Benchmark for CeIrIn5 (P4/mmm)

Lattice constant c. Calculations give 7.4 Å with PBEsol. In the lab it is 7.515 Å (powder X-ray diffraction), 7.501 Å (single crystal, single-crystal diffraction) and 7.5 Å (HoCoGa5 type).

C33. Calculations give 133 GPa with r2SCAN. Experiment gives 138.8 GPa (tetragonal, single crystal, 295 K, resonant ultrasound).

C44. Calculations give 46.9 GPa with r2SCAN. Measurements give 46.2 GPa (tetragonal, single crystal, 295 K, resonant ultrasound).

C66. Calculations give 39.3 GPa with r2SCAN. Measurements give 42 GPa (tetragonal, single crystal, 295 K, resonant ultrasound).

C11. Calculations give 150 GPa with r2SCAN. Measurements give 153.1 GPa (tetragonal, single crystal, 295 K, resonant ultrasound).

Band gap. Calculations give 0.00 eV with r2SCAN. In the lab it is 0 eV (a metal, no gap).

Lattice constant a. Calculations give 4.65 Å with PBEsol. In the lab it is 4.668 Å (powder X-ray diffraction), 4.674 Å (single crystal, single-crystal diffraction) and 4.67 Å (HoCoGa5 type).